Computed values

HgCr2Se4 [Fd-3m] / PBE0 / volume: 22.6 A^3/atom
Li3Al2 [R-3m, rhombohedral] / r2SCAN+rVV10 / volume: 16.1 A^3/atom
gurimite (Ba3V2O8) / r2SCAN+D3 / volume: 15.7 A^3/atom; vs observed: volume 15.88 Å³/atom (diffraction)
Mn5Si3O12 [Ia-3d, cubic] / HSE06 hybrid DFT / volume: 10.3 A^3/atom; vs observed: volume 10.40 Å³/atom (diffraction)
1:2 ordered perovskite Ba3MgNb2O9 / DFT-LDA / volume: 13.1 A^3/atom; vs observed: volume 13.65 Å³/atom (diffraction)
A15 Nb3Ge / MS2 / volume: 16.8 A^3/atom; vs observed: volume 17.25 Å³/atom (diffraction)
beta-GeTe / GGA-PBE / volume: 27.2 A^3/atom; vs observed: volume 27.16 Å³/atom (diffraction)
sylvanite AgAuTe4 / r2SCAN meta-GGA / volume: 29.4 A^3/atom; vs observed: volume 27.81 Å³/atom (diffraction)
B2 NiGa [Pm-3m, cubic] / vdW-DF2 / volume: 13.8 A^3/atom; vs observed: volume 12.09 Å³/atom (diffraction)
livingstonite HgSb4S8 / r2SCAN+rVV10 / volume: 24.1 A^3/atom; vs observed: volume 24.06 Å³/atom (diffraction)
KInSe2 [C2/c] / HSE06 hybrid DFT / volume: 32.6 A^3/atom; vs observed: volume 31.17 Å³/atom (diffraction)
tetragonal CsPb2Br5 / r2SCAN+rVV10 / volume: 33.5 A^3/atom
BaV2O6·H2O [P212121] / r2SCAN meta-GGA / volume: 13.7 A^3/atom
In [I4/mmm] / GGA-PBEsol / volume: 25.6 A^3/atom; vs observed: volume 26.14 Å³/atom (diffraction)
Ru2TiGe [Fm-3m] / HSE06 hybrid DFT / volume: 13.6 A^3/atom
Pb3BiV3O12 [Cc, monoclinic] / HSE06+D3 / volume: 16.0 A^3/atom
cubic RbCaF3 / r2SCAN meta-GGA / volume: 17.6 A^3/atom; vs observed: volume 17.56 Å³/atom (diffraction)
WTe2 [Pmn21] / r2SCAN-L / volume: 28.0 A^3/atom
chalcopyrite TlCuSe2 / r2SCAN0 / volume: 25.3 A^3/atom; vs observed: volume 24.81 Å³/atom (diffraction)
Li2In2GeSe6 [Cc] / revPBE+D3 / volume: 24.4 A^3/atom; vs observed: volume 25.68 Å³/atom (296 K, diffraction)
zircon-type TbVO4 / r2SCAN0 / volume: 13.2 A^3/atom; vs observed: volume 13.44 Å³/atom (diffraction)
frankdicksonite (BaF2) / r2SCAN+D3 / volume: 19.6 A^3/atom; vs observed: volume 19.86 Å³/atom (diffraction)
α-Mn3O4 / r2SCAN0 / volume: 11.1 A^3/atom; vs observed: volume 11.21 Å³/atom (diffraction)
D023 HfAl3 [I4/mmm, tetragonal] / r2SCAN meta-GGA / volume: 16.8 A^3/atom